DFT results

| formula | symmetry | case | method | remark | result | experiment |
|---|---|---|---|---|---|---|
| niobium molybdenum silicide NbMo2Si6 | No. 21 | - | r²SCAN | without LO-TO splitting | highest-frequency Γ mode without LO–TO splitting 424 1/cm | - |
| Nb-Ir compound NbIr | No. 123 | uniaxial strain ∥ [100]: -1% | OFR2 | - | atomic volume 15.6 Å³/atom | unstrained NbIr (P4/mmm): volume = 15.67 Å³/atom (diffraction) |
| Al4HgAs4S | No. 160 | - | HISS | - | atomic volume 23.1 Å³/atom | - |
| barium selenide BaSe3 | No. 63 | - | LDA | - | formation energy per atom -0.98 eV per atom | - |
| Ba-Zn-Ga-Al compound BaZnGa2Al | No. 119 | uniaxial strain ∥ [001]: +1% | PBEsol | without LO-TO splitting | highest-frequency Γ mode without LO–TO splitting 250 1/cm | - |
| magnesium zinc telluride MgZn5Te6 | No. 162 | - | OFR2 | - | formation energy per atom -0.29 eV per atom | - |
| titanium niobium carbide TiNb2C2 | No. 71 | - | PBEsol | - | Debye temperature from elastic constants 603.2 K | - |
| spinel CdAl2O4 | Fd-3m | - | PBEsol | - | atomic volume 10.6 Å³/atom | - |